Calculated properties

## Ag2 Cu1 O4 [I4₁/a]
r2SCAN+U results
bulk modulus: 45 GPa

## Se1 Si3 Te5 [P2₁/c]
r2SCAN results
bulk modulus: 16 GPa

## Mg1 Nb2 O8 Ti1 [P2], spin-unpolarized
r2SCAN results
bulk modulus: 177 GPa

## CaV2O6 [C2/c]
r2SCAN+U results
bulk modulus: 30 GPa
measured: CaV2O6 (C2/m): bulk modulus 49.1 GPa (powder, high-pressure synchrotron X-ray diffraction)

## CsDySb2Te5 [Pnma]
r2SCAN+rVV10 results
bulk modulus: 29 GPa

## Cs2Te2S [Cc]
r2SCAN+rVV10 results
bulk modulus: 13 GPa

## Hf1 La2 N2 O2 [Pbam]
r2SCAN results
bulk modulus: 162 GPa

## Ho13Cr5Sb6O42 [C2/m]
r2SCAN+U results
bulk modulus: 190 GPa